DFT results

r2SCAN+SOC gives Ba2Bi3PZn4 (space group C222) (+3% biaxial strain in the (001) plane) a volume of 27 Å³ per atom.
r2SCAN+rVV10 predicts that S6Te2V3W (space group P3m1) has a volume of 20 Å³ per atom.
DFT (LDA) predicts that CHf2N (space group Pnnm) has a volume of 12 Å³ per atom.
DFT (r2SCAN) gives Fe3Ge (space group Fm-3m) (-1.2% uniaxial strain along [111]) a volume of 12 Å³ per atom. Measurements on unstrained Fe3Ge (P63/mmc) find a volume of 12.21 Å³/atom (diffraction).
PET-OMat-S (machine-learned potential) predicts that Pb4S3Se5 (space group Cm) has a volume of 29 Å³ per atom.
PET-MAD-S 1.6 (machine-learned potential) predicts that BrI4Li5 (space group I4/mmm) has a volume of 26 Å³ per atom.
DFT (r2SCAN) predicts that CdCsKS2 (space group P3m1) has a volume of 33 Å³ per atom.
r2SCAN-L gives IrPt2 (space group P-3m1) a volume of 15 Å³ per atom.
DFT (LDA) gives BeCu2SnS4 (space group I-42m) a volume of 17 Å³ per atom.
r2SCAN+SOC gives Si (space group Cmcm) a volume of 15 Å³ per atom. As measured, Si (Fd-3m) has a volume of 20.02 Å³/atom (diffraction).
LAK gives Hf2Mo3Nb (space group R-3m) a volume of 19 Å³ per atom.
SCAN+rVV10 predicts that IBr3 (space group P-1) (at 1 GPa) has a volume of 32 Å³ per atom.
DFT (PBEsol) gives CdMg2S3SeZn (space group Cm) a volume of 23 Å³ per atom.
DFT (PBEsol) predicts that Cs4Cu3Ag (space group Pmm2) (-1% biaxial strain in the (001) plane) has a volume of 37 Å³ per atom.
MACE-MPA-0 (machine-learned potential) gives Cu3AsS4 (space group I-42m) (+3% uniaxial strain along [100]) a volume of 19 Å³ per atom. In the lab, unstrained Cu3AsS4 (Pmn21) shows a volume of 18.37 Å³/atom (diffraction).
DFT (PBEsol) gives CuHfNiRh (space group Pmmm) (+1.6% biaxial strain in the (001) plane) a volume of 14 Å³ per atom.